Calculated properties

At the r2SCAN+rVV10 level, RhZr intermetallic (Pm-3m, #221) shows a density of states N(E) averaged over approximately E_F ± 0.2 eV of 0.915 states/eV per atom and an average electron speed at the Fermi level of 5.694 10⁵ m/s.

According to AM05, AgInTe2 (R3m) (-1.6% biaxial strain in the (11-20) plane) has a density of states N(E) averaged over approximately E_F ± 0.2 eV of 0.440 states/eV per atom, an average electron speed at the Fermi level of 6.204 10⁵ m/s, a total energy per atom referenced to zero strain of 2.134 meV atom⁻¹ and an average in-plane stress (tensile positive) of -0.882 GPa.

According to WC, L10 FeNi (P4/mmm, #123) (10 GPa) has a density of states N(E) averaged over approximately E_F ± 0.2 eV of 0.586 states/eV per atom, an average electron speed at the Fermi level of 4.693 10⁵ m/s, a spin polarization P close to the Fermi level of -28.56 % and a largest single-site spin moment (m_max) of 2.535 μB. In the lab, FeNi (alloy, Fm-3m) at ambient pressure shows an ordered moment of 2.6 μB (for Fe, neutron diffuse scattering).

According to PBEsol, Nb4VN5 (niobium vanadium nitride) (P-6m2, #187) (-2% equibiaxial strain in (0001)) has a density of states N(E) averaged over approximately E_F ± 0.2 eV of 0.123 states/eV per atom, a total energy per atom referenced to zero strain of 20.65 meV atom⁻¹ and an average in-plane stress (tensile positive) of -16.38 GPa.

At the LDA level, ordered Mg0.5Zn0.5 (Pm-3m, #221) (7.5 GPa) shows a density of states N(E) averaged over approximately E_F ± 0.2 eV of 0.296 states/eV per atom and an average electron speed at the Fermi level of 12.80 10⁵ m/s.

At the PBE level, ordered NiSi0.75Ge0.25 (Pm, #6) (-0.75% equibiaxial strain in (010)) shows a density of states N(E) averaged over approximately E_F ± 0.2 eV of 0.286 states/eV per atom, a total energy per atom referenced to zero strain of 0.739 meV atom⁻¹ and an average in-plane stress (tensile positive) of -1.062 GPa.

At the PBE level, Fe4Co3Ni intermetallic (Pmm2, #25) (-2% equibiaxial strain in (010)) shows a density of states N(E) averaged over approximately E_F ± 0.2 eV of 1.540 states/eV per atom, a spin polarization P close to the Fermi level of 15.57 % and a largest single-site spin moment (m_max) of 2.354 μB.

At the PBE level, hcp lanthanum metal (remark: doubtful) shows a density of states N(E) averaged over approximately E_F ± 0.2 eV of 1.938 states/eV per atom and an average electron speed at the Fermi level of 2.897 10⁵ m/s.

At the rSCAN level, Mn2FeNi intermetallic (P4/mmm, #123) shows a density of states N(E) averaged over approximately E_F ± 0.2 eV of 0.583 states/eV per atom, an average electron speed at the Fermi level of 3.813 10⁵ m/s, a spin polarization P close to the Fermi level of -62.67 % and a largest single-site spin moment (m_max) of 3.429 μB.

According to PBE, MnFeCo2Ni4 intermetallic (C2/m, #12) (-3.6% [001] uniaxial strain) has a density of states N(E) averaged over approximately E_F ± 0.2 eV of 1.007 states/eV per atom, a spin polarization P close to the Fermi level of -9.71 % and a largest single-site spin moment (m_max) of 2.782 μB.

According to LDA (VWN), LiHgSn intermetallic (P63/mmc, #194) (remark: doubtful) has a density of states N(E) averaged over approximately E_F ± 0.2 eV of 0.425 states/eV per atom.

According to LDA, CrCo3Tl2Se4 (P-4m2) (+2.4% shear strain between [110] and [001]) (remark: doubtful) has a density of states N(E) averaged over approximately E_F ± 0.2 eV of 0.527 states/eV per atom, a spin polarization P close to the Fermi level of 39.30 % and a largest single-site spin moment (m_max) of 2.537 μB.

At the revPBE level, CGaGeV (P3m1, #156) shows a density of states N(E) averaged over approximately E_F ± 0.2 eV of 0.618 states/eV per atom, a spin polarization P close to the Fermi level of -9.79 % and a largest single-site spin moment (m_max) of 1.785 μB.

At the r2SCAN level, W3Nb3PtAg (Pmmm) (on the lattice of W3Mo3PtAg) shows a density of states N(E) averaged over approximately E_F ± 0.2 eV of 0.931 states/eV per atom.

At the PBEsol level, WTaS4 (tungsten tantalum sulfide) (P-6m2, #187) shows a density of states N(E) averaged over approximately E_F ± 0.2 eV of 0.388 states/eV per atom.

At the PBE+D3(BJ) level, BaTl2 intermetallic (P63/mmc, #194) (remark: doubtful) shows a density of states N(E) averaged over approximately E_F ± 0.2 eV of 0.199 states/eV per atom.

According to LDA, Fe3Ni3Si2 (iron nickel silicide) (Pmmm, #47) (-2% equibiaxial strain in (100)) has a density of states N(E) averaged over approximately E_F ± 0.2 eV of 0.844 states/eV per atom, a spin polarization P close to the Fermi level of -60.09 % and a largest single-site spin moment (m_max) of 1.926 μB.

At the LDA level, YCuCoP2 (yttrium copper cobalt phosphide) (I-4m2, #119) (-4.5% [001] uniaxial strain) shows a density of states N(E) averaged over approximately E_F ± 0.2 eV of 0.357 states/eV per atom, a total energy per atom referenced to zero strain of 17.49 meV atom⁻¹ and a uniaxial stress (tension positive) of -9.014 GPa.

According to revPBE, TiAgAl2 intermetallic (P4/mmm, #123) (4.5 GPa) has a density of states N(E) averaged over approximately E_F ± 0.2 eV of 0.480 states/eV per atom and an average electron speed at the Fermi level of 4.584 10⁵ m/s.

According to PBE, AsAuSSe (Amm2, #38) (1 GPa) has a density of states N(E) averaged over approximately E_F ± 0.2 eV of 0.185 states/eV per atom and an average electron speed at the Fermi level of 5.845 10⁵ m/s.

At the PBE+D3(BJ) level, MoSe2Te2V (P3m1, #156) shows a density of states N(E) averaged over approximately E_F ± 0.2 eV of 0.280 states/eV per atom, a spin polarization P close to the Fermi level of -39.64 % and a largest single-site spin moment (m_max) of 0.771 μB.

According to PBEsol, PtNiAgCu5 intermetallic (Pmm2, #25) has a density of states N(E) averaged over approximately E_F ± 0.2 eV of 0.478 states/eV per atom.

According to SCAN, Mn6PtAl2 intermetallic (P-62m, #189) (5 GPa) (remark: doubtful) has a density of states N(E) averaged over approximately E_F ± 0.2 eV of 1.033 states/eV per atom.

At the PBE level, Pt2TaSi (platinum tantalum silicide) (Pmc21, #26) (ε = +1.5% along [001], all other strain components zero) shows a density of states N(E) averaged over approximately E_F ± 0.2 eV of 0.512 states/eV per atom, a total energy per atom referenced to zero strain of 1.988 meV atom⁻¹ and a uniaxial stress (tension positive) of 2.479 GPa.